compound; space group; functional; cell volume per atom [Å³/atom]; experiment
Cs2GeI4Br2; Imm2, #44; r²SCAN; 41.5; -
Li2CaGe; Pnnm, #58; HSE06; 21.4; -
KH3PO4Cl; P3; r2SCAN+rVV10; 12.5; -
GdWRu2; Fm-3m; r²SCAN; 16.9; -
MnZrV2O8; C2/m, #12; r2SCAN+U; 13.5; -
K2NaCrF6; P4/mmm, #123; r2SCAN+U; 14.1; K2NaCrF6 (Fm-3m): volume = 14.17 Å³/atom (293 K, diffraction)
Li3Mg2Cu2Al; I-4m2; r²SCAN; 16.0; -
NaFe4Sb12; Im-3, #204; r²SCAN; 23.1; -
Rb2ZnTe2; Ibam, #72; r²SCAN; 39.1; -
TcNi6Ga; P4/mmm, #123; PBEsol; 11.1; -
MgIrPtGa; F-43m, #216; PBE; 14.8; -
MnFeF6; P21/c, #14; r2SCAN+U; 12.5; -
LuHfBO5; C2/c, #15; PBE; 11.4; -
KInSn2Se6; P1; r2SCAN+rVV10; 31.0; -
BeAl2S4; Pnma, #62; r2SCANh; 18.0; -
KSrCrF6; I-4, #82; r2SCAN+U; 14.4; -
U2BN; R-3m, #166; r²SCAN; 14.0; -
Lu4Y2Os9Al3; R-3m; r²SCAN; 17.6; -
Tl4InAs3; Pc, #7; r2SCAN+rVV10; 28.9; -
Ni4ZnP3; Pm, #6; r²SCAN; 12.1; -
CoO; P42/mnm, #136; r2SCAN+U; 12.5; CoO (Fm-3m): volume = 9.71 Å³/atom (diffraction)
CrVF4; C2/m, #12; r2SCAN+U; 12.7; -
Ti2Os; I4/mmm, #139; r2SCAN+rVV10; 15.2; -
RbRa2Nb3O10; P1; HSE06; 15.1; -
Heusler Rh2ZrSn; Fm-3m; PBE; 17.4; -
GeNCl; Pmn21, #31; r2SCAN+D4; 19.1; -
MnCoP; P-62m; r²SCAN; 11.3; MnCoP (Pnma): volume = 11.64 Å³/atom (diffraction)
K2NaAlAs2; Ibam, #72; HSEsol; 26.6; -
Cs3TaSe6; P1, #1; r²SCAN; 38.9; -
NiMn2(BO3)2; P21212, #18; r²SCAN; 9.8; -
Y5Fe2O12; C2/m, #12; PBE+U; 12.8; -
CaLa6Zr6F44; R3, #146; PBE0; 19.8; -